First-principles data

| compound | space group | system | functional | result | experiment |
|---|---|---|---|---|---|
| HfNb3N4 | Pm-3m | - | DFT (PBEsol) | E_form -1.37 eV per atom | - |
| NbMoS4 | - | two-dimensional (2D) nanosheet, +2% in-plane uniaxial strain perpendicular to the shortest lattice vector | DFT (PBEsol) | E_vac − EF 6.06 eV | - |
| CdP4 (cadmium tetraphosphide) | P21/c | - | PET-MAD-S 1.6 (machine-learned potential) | E_form -0.13 eV per atom | - |
| wurtzite ZnO | P63mc | - | r2SCAN meta-GGA | elastic stiffness constant C33 238.8 GPa; elastic stiffness constant C44 34.10 GPa | C33 = 210.9 GPa (single crystal), C44 = 42.5 GPa (hexagonal, single crystal, 293 K) |
| KEuHfWO6 | F-43m | at 3 gigapascals | DFT (PBEsol) | atomic volume 12.7 A^3/atom | - |
| B1 gallium arsenide | - | - | MACE-MPA-0 (machine-learned potential) | atomic volume 19.0 A^3/atom | GaAs (F-43m): volume = 22.59 Å³/atom (diffraction) |
| ordered InAs0.5Sb0.5 | P3m1 | - | DFT (PBEsol) | E_form -0.10 eV per atom | - |
| ordered Sc0.5In0.5N | P4/mmm | - | GW (G0W0@PBE) | calculated bandgap energy 0.77 eV | - |